| Formula | Symmetry | System | Functional | Remark | Result | experimental value |
|---|---|---|---|---|---|---|
| Ge2SSe | R3m | - | MACE-MPA-0 (machine-learned potential) | - | lowest optical phonon at the zone centre (negative if imaginary) 78.68 cm⁻¹ | - |
| Sn2Si5C2Ge5 | R3m | -1% uniaxial strain along [0001] | GFN1-xTB (tight binding) | - | density of states within about 0.4 eV of the Fermi level 0.143 states/eV per atom | - |
| TiVFe₂ | P4/mmm, no. 123 | +2% (001) biaxial strain | DFT-PBEsol | doubtful | energy relative to the unstrained cell 9.369 meV/atom | - |
| GeSiN2O | P21 | - | DFT-PBE | doubtful | hole mass (harmonic mean over directions) 2.122 m_e | - |
| B8 beryllium selenide | - | - | DFT-HSE06 | - | calculated band gap 1.1 eV | BeSe (F-43m): band gap 4.0 eV |
| CuGe3Te4 | Cmmm | - | MACE-MPA-0 (machine-learned potential) | without LO-TO splitting | highest zone-center phonon frequency 163 cm-1 | - |
| Ga₂AlAs₃ | P-4m2, no. 115 | (110) plane strained biaxially by +4.5%, remaining dimensions unchanged | GFN1-xTB (tight binding) | - | energy relative to the unstrained cell 32.81 meV/atom; mean in-plane stress, positive in tension 4.610 GPa | - |
| SnO2 | P6222 | - | PW91 | - | calculated band gap 1.8 eV | SnO2 (phase not stated): band gap 3.6 eV (bulk, approximate) |
| antimony telluride | R-3m, no. 166 | - | PBE+D3(BJ) | - | bulk modulus 41 GPa | bulk modulus 36.1 GPa (alpha, rhombohedral, powder, equation of state from earlier experiments) |
| PdAu | R-3m | - | DFT-PBEsol | doubtful | density of states within about 0.4 eV of the Fermi level 0.661 states/eV per atom | - |
| lead metastannate | R3m, no. 160 | - | PET-OMat-S (machine-learned potential) | - | volume 14 Å³/atom | PbSnO3 (Fd-3m): volume 15.39 Å³/atom (diffraction) |
| copper stannate | R-3, no. 148 | - | DFT-PBEsol | not the ground state; doubtful: it includes the strain energy of another functional's geometry | formation energy -1.2 eV/atom | - |
| Ba2LaNbO6 | C2/m | -1.2% biaxial strain in the (001) plane | DFT-r2SCAN | without LO-TO splitting | highest zone-center phonon frequency 770 cm-1 | - |
| cubic BaMoO₃ | - | at p = 4 GPa | DFT-r2SCAN | without LO-TO splitting | highest zone-center phonon frequency 567 cm-1 | - |
| Ti9Nb | P-6m2 | +1.5% uniaxial strain along [0001] | DFT-r2SCAN | - | mean transverse strain -0.414 % | - |
| zinc-blende aluminum phosphide | - | sheared by +2.25% between the [110] and [001] axes | DFT-r2SCAN | - | energy relative to the unstrained cell 2.170 meV/atom; shear stress 1.503 GPa | - |
| AgGaSTe | Aem2, no. 39 | - | PET-OMat-S (machine-learned potential) | - | formation energy -0.3 eV/atom | - |
| barium monoferrite (BaFe₂S₄) | - | +1.6% (001) biaxial strain | DFT-PBE | - | net magnetic moment 0.0 μB/atom | - |
| PbHfH6 | C2/m | - | DFT (LDA) | - | density of states within about 0.2 eV of the Fermi level 0.103 states/eV per atom | - |
| HfZr₃O₈ | P-4m2, no. 115 | - | AM05 | - | mean electron effective mass 0.82 m_e | - |
| TaNbO₅ | Pmc2₁, no. 26 | (010) plane strained biaxially by +2.4%, remaining dimensions unchanged | DFT-PBEsol | - | mean distance to the nearest neighbour 1.858 Å; shortest distance from Ta to its first shell of neighbours 1.813 Å; longest distance from Ta to its first shell of neighbours 2.046 Å | - |
| PtAu | R-3m, no. 166 | - | EAM (force field) | - | volume 16 Å³/atom | - |
| L10 NiPt | P4/mmm, no. 123 | - | DFT-PBEsol | - | density of states within about 0.2 eV of the Fermi level 1.531 states/eV per atom; mean Fermi velocity 3.215 10⁵ m/s; spin polarisation near the Fermi level -40.94 %; shear modulus (Hill average) 103.3 GPa; Young's modulus (Hill average) 272.2 GPa; elastic constant C12 159.3 GPa | - |
| Zr₃TaS₈ | P2/m, no. 10 | at the lattice parameters of Zr₃TaSe₈ | PBE+D3(BJ) | doubtful: the average over energy may be far from the value at the Fermi level itself, and can even change the other way | density of states within about 0.4 eV of the Fermi level 0.297 states/eV per atom | - |